Simulation summary

MACE-MPA-0 (machine-learned potential) run on simple hexagonal Si, relaxed from Cmcm finished: volume = 15.0 Å³ per atom [measured: Si (Fd-3m): volume = 20.02 Å³/atom (300 K, diffraction)]